Computed values

Crystal, Space group, Case, Method, Remark, Result, experiment
rock-salt indium arsenide, No. 225, -, DFT (PBEsol), -, D(E) averaged from about 0.2 eV below to about 0.2 eV above EF 0.567 states/eV per atom; mean magnitude of the group velocity on the Fermi surface 8.502 10⁵ m/s, -
tetragonal RbScRu2O6, No. 121, -, SevenNet-l3i5 (machine-learned potential), -, E_f -1.5 eV atom⁻¹, -
tetragonal BaSrZrNbO6, No. 99, +1.2% biaxial strain in the (100) plane, DFT (PBE), -, length of lattice vector c 8.412 Å; volumetric mass density 5.762 g cm⁻³; average nearest-neighbor distance 2.234 Å; shortest center-to-vertex distance in the Sr coordination polyhedron 2.889 Å; longest Sr–neighbour distance in the first coordination sphere 2.942 Å; ε⊥ (normal to the (100) plane) -0.656 %, -
PbNbO3, Pm-3m, -, DFT (PBE), -, lowest zone-center optical phonon frequency (negative if imaginary) 35.33 cm^-1, -
tetragonal Ba2ZrSi2O8, No. 100, "+3% biaxial strain in the (001) plane, other dimensions held", DFT (PBE), doubtful, hole effective mass (harmonic mean over directions) 3.268 m₀, -
MoSSe, -, "2D slab, +1.6% uniaxial strain in its plane, at right angles to a shortest lattice vector", GFN1-xTB (tight binding), -, effective mass of electrons 0.56 m₀, -
tetragonal aluminum tantalate, No. 115, -, DFT (PBE), -, volume per atom 10 Å³/atom, AlTaO4 (C2/m): volume 11.73 Å³/atom (diffraction)
monoclinic ordered Sn0.25Si0.75O2, No. 12, -, DFT (PBE), -, effective mass of electrons 0.34 m₀, -